DFT results

trigonal Ga2Al4PAs5 (P3m1); DFT-HSE06; computed band gap 1.9 eV
HfS2 (hafnium sulfide), two-dimensional crystal; DFT-PBEsol; ionisation energy 6.3 eV
HfGeSi2O8 (Pmmm), +2.4% uniaxial strain along [100]; PET-OMAD-S (machine-learned potential); strain energy E_s 6.282 meV/atom; longitudinal stress in uniaxial tension (+) or compression (−) 8.840 GPa
cubic TlCaCl3 (thallium calcium chloride) (Pm-3m), using the CsCaCl3 cell parameters; DFT (LDA) (remark: without LO-TO splitting); highest optical phonon frequency at Γ 306 cm-1
orthorhombic ordered In0.25Al0.75As (Amm2), -0.5% (010) biaxial strain; DFT-PBEsol; unit-cell parameter a 4.070 Å; unit-cell parameter b 8.205 Å; length of lattice vector c 11.49 Å; ρ 4.289 g cm⁻³; mean distance to the closest neighbouring atom 2.472 Å; smallest first-neighbour distance of aluminum 2.438 Å
Nb3MoO6 (R3), -0.5% biaxial strain in the (0001) plane; DFT-r2SCAN; ε_zz (z normal to the (0001) plane) 0.435 %
C49 TiSi2, +1% (010) biaxial strain; DFT-PBE; computed band gap 0.0 eV [expt.: unstrained TiSi2 (C49, Cmcm): band gap 0 eV (metallic, no gap)]
cubic Na2KTlF6 (sodium potassium thallium fluoride) (Fm-3m); DFT-PBEsol; harmonic mean of the directional hole effective masses 1.797 m0
S (P3221); revPBE+D3(BJ) (remark: doubtful: it relaxed to a cell whose proportions differ from the given one's by over 8%); polycrystalline shear modulus in the Voigt-Reuss-Hill approximation 13.92 GPa; E_VRH 34.70 GPa; C11 23.92 GPa; C12 6.73 GPa; C13 19.83 GPa [expt.: S (Fddd): Young's modulus 19.4 GPa; S (orthorhombic, Fddd): shear modulus 5.3 GPa (single crystal, 298 K, isotropic average)]
rhombohedral BiScO3 (bismuth scandium oxide) (R3c), -1.5% (0001) biaxial strain; DFT-PBEsol (remark: doubtful); smallest first-neighbour distance of bismuth 2.331 Å
Sb2Te3, sheet, -3% biaxial strain in its plane; PBE+D3(BJ); strain energy E_s 15.02 meV/atom; average in-plane stress (tensile positive) -2.704 N/m
β-quartz GeO2 (P6_222); DFT-PBEsol; ρ 3.521 g cm⁻³; mean distance to the closest neighbouring atom 1.738 Å; unit-cell parameter a 5.382 Å; length of lattice vector c 5.901 Å; average nearest-neighbor distance at the 4-coordinate Ge site 1.738 Å [expt.: GeO2 (phase not stated): density 4.25 g/cm³]
cubic IrSi (iridium silicide) (P2_13); DFT-PBE; lowest optical phonon frequency at Γ (imaginary shown as negative) 111.6 cm-1
SnGeSiS6 (P2); SevenNet-0 (machine-learned potential); lowest optical phonon frequency at Γ (imaginary shown as negative) -68.65 cm-1
L12 PtNi3 (Pm-3m); revPBE; net magnetization 0.6 μB per atom [expt.: saturation moment per atom 0.38 μB (Cu3Au type (L1_2), ordered, annealed, ordered; extrapolated to 0 K)]
zinc-blende GeC (F-43m), (001) biaxial strain, ε_∥ = +3%, ε_⊥ = 0; GW (G₀W₀@PBE); computed lowest direct band-gap energy E_dir 3.618 eV
monoclinic ordered Ga0.5Al0.5Sb (Cm), uniaxially strained by +2.4% along [100]; DFT-PBE; electron effective mass m* 0.05 m0
NaInBr4 (R-3m); revPBE (remark: doubtful: it includes the strain energy of another functional's geometry); formation energy -0.9 eV atom⁻¹
trigonal ordered In0.5Al0.5N (P3m1); r²SCAN+D3(BJ); computed lowest direct band-gap energy E_dir 1.396 eV [expt.: In0.5Al0.5N (alloy, wurtzite, P63mc): optical gap 2.56 eV (film, sputtered on sapphire, degenerate n-type 10^20-10^21 cm-3, Burstein-Moss shifted)]
tetragonal NbZrO4 (niobium zirconium oxide) (P-4m2); DFT-PBEsol (remark: doubtful); mean distance to the closest neighbouring atom 2.051 Å; average nearest-neighbor distance at the 4-coordinate Nb site 2.036 Å
monoclinic Hg3S2Se (Cc); DFT-PBEsol; computed band gap 0.0 eV
h-BN (P63/mmc), +1.5% uniaxial strain along [1-100]; DFT (LDA); electron effective mass m* 0.53 m0
breithauptite (NiSb), uniaxially strained by +1% along [0001]; DFT-PBEsol; volume 17 Å³ per atom [expt.: unstrained NiSb (P63/mmc): volume 17.28 Å³/atom (diffraction)]
ordered In0.5Ga0.5Te, two-dimensional crystal; DFT (LDA); mean in-plane stiffness (2D Young's modulus) 53.12 N/m
A-La2O3, -1.5% (0001) biaxial strain; DFT-r2SCAN (remark: doubtful); harmonic mean of the directional hole effective masses 1.355 m0
trigonal Au-Ag-Sn compound Au2AgSn3 (P-3m1), using the Au2CuSn3 cell parameters; DFT-PBEsol; electronic density of states near the Fermi level (within about 0.4 eV) 0.320 states/eV per atom
trigonal CdGeSb2Se5 (P3m1), -0.5% (0001) biaxial strain; rev-vdW-DF2 (remark: doubtful: the gap is so narrow that the bands may be inverted); electron effective mass m* 0.15 m0
orthorhombic Mg-Al compound MgAl3 (Cmmm); DFT-PBEsol; lowest optical phonon frequency at Γ (imaginary shown as negative) 114.2 cm-1
orthorhombic Ti2SnO6 (titanium tin oxide) (C222), using the Ti2GeO6 cell parameters; DFT-HSE06; computed band gap 5.4 eV
trigonal ordered Si0.5Ge0.5 (P-3m1); DFT-r2SCAN; formation energy 0.0 eV atom⁻¹
trigonal ordered AlTe0.5Se0.5 (P3m1); DFT (LDA); formation energy -0.5 eV atom⁻¹
cubic Zn3P2 (zinc phosphide) (Ia-3), (001) biaxial strain, ε_∥ = +3%, ε_⊥ = 0; DFT-PBE; mean distance to the closest neighbouring atom 2.409 Å; smallest first-neighbour distance of zinc 2.390 Å; d_max from Zn to its first coordination shell 2.845 Å